We ran HISS on the (110) surface of CrTaC2 (P4/mmm) (8.6 Å film) (remark: doubtful) and found that its work function is 4.4 eV.
We ran N12 on the (110) facet of YRhSb (yttrium rhodium antimonide) (F-43m, No. 216) (t_film = 4.6 Å) and found that its work function is 3.1 eV.
We ran DFT (LDA) on the Ge3Se4(110) surface (C2/m, No. 12) (t_film = 7.1 Å) and found that its work function is 5.1 eV.
When the Sc6GeSe2S3(010) surface (C2/m, No. 12) (t_film = 16.8 Å) is calculated with HSEsol, the work function is 3.0 eV.
We ran DFT (r2SCAN) on the MAX-phase V2CGe(11-20) surface (t_film = 7.4 Å) and found that its work function is 4.2 eV.
We ran DFT (PBEsol) on the (100) facet of Mo3CrC4 (molybdenum chromium carbide) (Imm2, No. 44) (t_film = 5.7 Å) and found that its work function is 4.3 eV.
When the (010) surface of Ti5V3C2N2 (Cm) (3.4 Å film) is calculated with hybrid DFT (HSE06), the work function is 3.6 eV.
When the (101) surface of Mg5Au4Ge (P4/mmm) (9.5 Å film) is calculated with HISS, the work function is 3.8 eV.
When the Ti4CSb2(001) surface (I4/mmm, No. 139) (t_film = 21.0 Å) is calculated with DFT (PBEsol), the work function is 3.7 eV.
When the (10-10) facet of AuSn2Sb (gold tin antimonide) (R-3m, No. 166) (t_film = 7.3 Å) is calculated with HSEsol, the work function is 4.4 eV.
We ran DFT (r2SCAN) on the (11-20) facet of ScZrN2 (scandium zirconium nitride) (R-3m, No. 166) (t_film = 8.0 Å) and found that its work function is 2.2 eV.
When the intermetallic TiV3(101) surface (P4/nmm, No. 129) (t_film = 8.7 Å) is calculated with hybrid DFT (HSE06), the work function is 3.6 eV.
We ran DFT (PBEsol) on the intermetallic Fe4CoPd2Ni(110) surface (P4mm, No. 99) (t_film = 3.7 Å) and found that its work function is 4.8 eV.
We ran DFT (PBEsol) on a thin (110)-oriented layer of ZrTaC (zirconium tantalum carbide) (thickness: approx. 9 Å, indexing: ordered cell, substitution: Ge for outermost C) and found that its work function is 3.9 eV.
We ran r2SCAN+SOC on the (10-10) surface of YAuIn (P-62m) (13.2 Å film) and found that its work function is 3.5 eV.
When the (110) surface of CaAuBi (F-43m) (9.7 Å film) is calculated with DFT (PBEsol), the work function is 3.4 eV.
When the intermetallic CaMg5Ga2(010) surface (Immm, No. 71) (t_film = 12.6 Å) is calculated with DFT (r2SCAN), the work function is 3.2 eV.
We ran DFT (r2SCAN) on the (10-10) surface of LaScCu4 (P6/mmm) (7.3 Å film) and found that its work function is 3.8 eV.
When the InSbSe2(11-20) surface (R-3m, No. 166) (t_film = 18.7 Å) is calculated with HSEsol, the work function is 4.2 eV.
When the intermetallic Mg5In4Al(110) surface (P4/mmm, No. 123) (t_film = 9.0 Å) is calculated with MS-PBEl, the work function is 3.9 eV.
We ran DFT (PBEsol) on the intermetallic Nb2Cu(100) surface (I4/mcm, No. 140) (t_film = 12.5 Å) and found that its work function is 4.0 eV.
We ran rev-vdW-DF2 on a two-dimensional (2D) nanosheet of 2H-TaS2 (4-layer-thick film) and found that its work function is 6.2 eV. As measured, TaS2 (P63/mmc) has a work function of 5.6 eV.
We ran DFT (PBEsol) on the intermetallic Ti3In(111) surface (Pm-3m, No. 221) (t_film = 11.9 Å) and found that its work function is 4.4 eV.
When the (010) surface of Pd3Au4Cu (C2/m) (6.0 Å film) is calculated with DFT (LDA) (remark: doubtful: the k-mesh, or the interpolation on it, may be too coarse), the work function is 5.6 eV.